Computed values

Calculations on Sn4Cd2Te5S in Cmmm with PET-OMat-S (machine-learned potential) yield a shear modulus (Hill average) of 18.38 GPa, a Young's modulus (Hill average) of 46.39 GPa, a highest zone-centre vibration of the computed cell of 210.2 cm⁻¹, a Poisson's ratio (Hill average) of 0.262, a longitudinal speed of sound in a polycrystal of 3.042 km/s and a transverse speed of sound in a polycrystal of 1.727 km/s.
With DFT (PBEsol), we obtain for a (100)-oriented surface of HfTiN2 in C2/m (9.3 Å film) a work function of 3.48 eV.
With BLYP, we obtain for a (010)-oriented surface of TiSi2C3 in Imm2 (9.6 Å film) an electron affinity of 4.83 eV.
With r2SCAN+D3(BJ)-ATM, we obtain for a (010)-oriented surface of CaMg5Ag2 in Immm (8.7 Å film) a surface energy of 0.90 J/m2.
When undoped Lu2Si2O7 (C2/m) is measured, the optical gap is 7.15 eV (10 K, exciton peak in synchrotron VUV luminescence excitation). Calculations on a neutral O-site vacancy (V(O)) (site 2 of 4) in lutetium pyrosilicate (Lu2Si2O7) in P41212 (44-atom cell) with rSCAN yield a theoretical widest gap near the Fermi level of 3.308 eV and a theoretical gap between filled and empty levels of 3.308 eV.
With DFT (r2SCAN), we obtain for LaSc3O6 in R3 a bulk modulus of 160 GPa.
Calculations on a (11-20)-oriented surface of GaAl3As2Sb2 in P3m1 (8.3 Å film) with MS1 yield a theoretical smallest direct gap of 1.684 eV.
Calculations on Cr on the vanadium site (Cr(V)) (9-fold site) in V3Al in P4/mmm (1 in 24) with DFT (r2SCAN) yield a density of states within about 0.4 eV of the Fermi level of 0.826 states/eV per atom.